Calculated properties

When InGaSSe [No. 160] is calculated with PBE+D3(BJ), the elastic stiffness coefficient c13 is 12.16 GPa, the elastic stiffness coefficient c33 is 36.82 GPa and the elastic stiffness coefficient c44 is 11.01 GPa. We ran HSE06@PBE on ordered MoS₀.₇₅Te₁.₂₅ [No. 8] and found that its calculated band gap E_g is 0.66 eV. When Sr2CuSbO6 [Fm-3m] (+1% uniaxial strain along [001]) is calculated with PBEsol, the magnetic moment is 0.00 μ_B/atom. We ran MACE-MPA-0 (machine-learned potential) on CeRhIn₅ [No. 123] (-3.6% biaxial strain in the (001) plane, other dimensions held) and found that its strain energy is 36.01 meV atom⁻¹ and its average in-plane stress (σ_xx + σ_yy)/2 (tensile > 0) is -7.468 GPa. When a sheet of NaNbCl6 (-1.5% biaxial strain in its plane) is calculated with PBEsol (remark: without LO-TO splitting), the maximum zone-center phonon frequency (no LO-TO splitting) is 408 cm-1. When Ge₂SiN₄ [No. 9] is calculated with MS2 (remark: doubtful: it includes the strain energy of another functional's geometry), the ΔH_f is -0.46 eV per atom. We ran MACE-MPA-0 (machine-learned potential) on a sheet of TaInPCl (+3% biaxial strain in its plane) and found that its strain energy is 15.64 meV atom⁻¹ and its average in-plane stress (tensile positive) is 3.248 N/m. We ran PBE on WTi₄C₅ [No. 166] (+2.4% uniaxial strain along [0001]) and found that its avg. transverse strain ε_T is -0.502 %. When ZrBeSi [No. 194] is calculated with CHGNet 0.3.0 (machine-learned potential), the minimum optical phonon frequency ω_min at the Γ point (imaginary modes negative) is 61.92 cm-1. We ran PW91 on ordered Bi₂Se₀.₇₅S₀.₂₅ [No. 156] (+1.6% uniaxial strain along [0001]) and found that its DOS within ~0.4 eV of E_F is 0.429 states/eV per atom. We ran PBE on SnC [R3m] and found that its density is 6.603 g/cc, its avg. NN distance r_NN is 2.201 angstrom, its a is 3.595 angstrom, its c-axis length is 96.93 angstrom and its mean bond length between the Sn site and its 4 nearest neighbours is 2.202 angstrom. We ran PBEsol on MnZnS2 [Cm] and found that its ΔH_f is -0.65 eV per atom. When Zn₃In₂Te₆ [No. 156] is calculated with PBE+D3(BJ), the ΔH_f is -0.27 eV per atom. When TiFe₂Co₂Ni₇ [No. 115] (on the lattice of MnFe2Co2Ni7) is calculated with LDA, the magnetic moment is 0.85 μ_B/atom. When Mn₃Pd₂Ni₂ [No. 160] is calculated with MACE-MPA-0 (machine-learned potential) (remark: not the ground state), the minimum optical phonon frequency ω_min at the Γ point (imaginary modes negative) is 54.73 cm-1. We ran PBE on γ-CuI [F-43m] and found that its effective mass of electrons is 0.15 mₑ. In the lab, CuI (F-43m) shows an electron mass of 0.3 m_e (from emission band temperature shift, exciton-electron collision emission). We ran HSE06@PBE on GaAlO₃ [No. 4] and found that its calculated band gap E_g is 5.18 eV. Experimentally, GaAlO3 (alloy, R-3c) has a band gap of 6.45 eV (film, XPS energy-loss onset). When Y₂PbSnO₆ [No. 155] is calculated with MACE-MPA-0+D3(BJ) (machine-learned potential) (remark: without LO-TO splitting), the maximum zone-center phonon frequency (no LO-TO splitting) is 616 cm-1. When calcite-type scandium orthoborate is calculated with MACE-MPA-0 (machine-learned potential), the mean atomic volume is 10.3 Å³/atom. Experiment gives it a volume of 9.93 Å³/atom (diffraction). When fluorite-type CoSi2 [Fm-3m] (+3% biaxial strain in the (001) plane) is calculated with PBE, the mean atomic volume is 13.2 Å³/atom. In experiments on unstrained CoSi2 (Fm-3m), the volume is 12.87 Å³/atom (diffraction). When Zr5C2N3 [R-3m] (-2.4% biaxial strain in the (0001) plane) is calculated with PBEsol, the DOS within ~0.2 eV of E_F is 0.254 states/eV per atom, the strain energy is 23.95 meV atom⁻¹ and the average in-plane stress (σ_xx + σ_yy)/2 (tensile > 0) is -13.32 GPa. When In₂GeSiO₇ [No. 8] (+1.2% biaxial strain in the (001) plane) is calculated with SevenNet-0 (machine-learned potential), the mean atomic volume is 13.1 Å³/atom. When Cs₂LaYZn₂Te₆ [No. 12] is calculated with PBE, the mean atomic volume is 39.0 Å³/atom. We ran PET-OMat-S+D3(BJ) (machine-learned potential) on CdHgSTe [P3m1] (+1.6% biaxial strain in the (0001) plane) and found that its mean atomic volume is 30.7 Å³/atom. We ran PET-OMat-S (machine-learned potential) on Sr₂ZrSnO₆ [No. 123] (at 6 GPa) and found that its mean atomic volume is 13.7 Å³/atom. When GdGaO3 [C2/m] is calculated with PBE, the mean atomic volume is 13.4 Å³/atom. We ran PBE on Cd₃PAs [No. 67] and found that its DOS within ~0.2 eV of E_F is 0.198 states/eV per atom. We ran PBEsol on InSc₂N₃ [No. 71] and found that its calculated band gap E_g is 1.09 eV. When PbSrSn₂O₆ [No. 225] is calculated with MACE-MPA-0 (machine-learned potential), the Hill shear modulus is 78.87 GPa, the polycrystalline Young's modulus (Hill) is 197.6 GPa and the relative energy E_rel (reference: I4̄2m structure) is 33.95 meV atom⁻¹. We ran PBEsol on TaTiC₂ [No. 166] and found that its DOS within ~0.2 eV of E_F is 0.302 states/eV per atom and its average Fermi velocity is 6.627 10⁵ m/s. When Ti₅Si₃C [No. 193] is calculated with PBEsol, the a is 7.410 angstrom, the c-axis length is 5.105 angstrom, the density is 4.591 g/cc, the avg. NN distance r_NN is 2.382 angstrom, the smallest first-neighbour distance of carbon is 2.143 angstrom and the longest C bond length in the first coordination shell is 2.143 angstrom. We ran PBE on Ti₃V₃Al₂C₄ [No. 156] (on the lattice of Ti3Ta3Al2C4) and found that its avg. NN distance r_NN is 2.230 angstrom and its mean bond length between the V site and its 3 nearest neighbours is 2.053 angstrom.